We ran DFT-PBEsol on TiNiSi2 (P4/mmm) and found that its cell length a is 3.773 angstrom, its lattice parameter c is 3.494 angstrom, its density is 5.433 g/cc and its ⟨dNN⟩ is 2.571 angstrom.
When Co2KCsF8 (P4/nmm) is calculated with PBE+U, the cell length a is 7.841 angstrom and the lattice parameter c is 6.321 angstrom.
When RhV4Ho3B2 (P4/mbm) is calculated with DFT-PBE, the cell length a is 10.07 angstrom and the lattice parameter c is 3.343 angstrom.
We ran DFT-PBEsol on cristobalite-type BPO4 (I-4) and found that its cell length a is 4.385 angstrom, its lattice parameter c is 6.674 angstrom, its density is 2.738 g/cc and its ⟨dNN⟩ is 1.478 angstrom. In experiments on it, a = 4.33 Å (powder, X-ray diffraction) and the density is 2.804 g/cm³ (tetragonal, X-ray density, grown by chemical transport).
When In2AuPd2Ag (P3m1) (+1.6% biaxial strain in the (11-20) plane) is calculated with DFT-PBEsol, the cell length a is 4.601 angstrom, the lattice parameter c is 5.761 angstrom, the density is 11.95 g/cc, the ⟨dNN⟩ is 2.753 angstrom, the shortest Ag nearest-neighbour distance is 2.740 angstrom and the out-of-plane strain normal to (11-20) is -1.719 %.
When LiMnO2 (Fddd) is calculated with PBE+U, the cell length a is 8.074 angstrom, the lattice parameter b is 8.117 angstrom and the lattice parameter c is 9.383 angstrom.
We ran DFT-PBEsol on ordered Mg0.5Zn0.5Se (R3m) (at 3 GPa) and found that its cell length a is 4.016 angstrom, its lattice parameter c is 19.83 angstrom, its density is 4.454 g/cc, its ⟨dNN⟩ is 2.436 angstrom, its shortest Se nearest-neighbour distance is 2.407 angstrom and its distance from Se to its farthest first-shell neighbor is 2.530 angstrom.
We ran DFT-PBEsol on AlIn3P2As2 (Cm) and found that its cell length a is 13.74 angstrom, its lattice parameter b is 4.146 angstrom, its lattice parameter c is 7.197 angstrom, its density is 4.797 g/cc, its ⟨dNN⟩ is 2.485 angstrom and its ∠(a, c) of the conventional cell is 100.1 °.
We ran DFT-PBE on Co3FeLi2O8 (R3m) and found that its cell length a is 5.695 angstrom, its lattice parameter c is 14.12 angstrom, its density is 4.704 g/cc and its ⟨dNN⟩ is 1.874 angstrom.
We ran DFT-PBE on goethite (HFeO2) (+0.75% biaxial strain in the (001) plane) (remark: not the ground state) and found that its cell length a is 10.01 angstrom, its lattice parameter b is 3.030 angstrom, its lattice parameter c is 4.622 angstrom, its density is 4.211 g/cc, its ⟨dNN⟩ is 1.415 angstrom and its shortest O nearest-neighbour distance is 1.005 angstrom. Experimentally, HFeO2 (Pnma) has a = 9.913, b = 3.013, c = 4.58 Å (298 K, diffraction, on the paper's own axes). Experimentally, unstrained HFeO2 (goethite, Pnma) has a density of 4.28 g/cm³ (specific gravity).
When Ti2Zr2CN3 (R-3m) (+0.75% biaxial strain in the (0001) plane) is calculated with DFT-r2SCAN, the cell length a is 3.169 angstrom, the lattice parameter c is 30.65 angstrom, the density is 6.207 g/cc, the ⟨dNN⟩ is 2.220 angstrom, the shortest C nearest-neighbour distance is 2.177 angstrom and the distance from C to its farthest first-shell neighbor is 2.177 angstrom.
When Zn6CdO7 (C2/m) is calculated with DFT-PBE, the cell length a is 10.29 angstrom, the lattice parameter b is 3.097 angstrom, the lattice parameter c is 9.413 angstrom, the density is 6.859 g/cc, the ⟨dNN⟩ is 2.134 angstrom and the ∠(a, c) of the conventional cell is 95.69 °.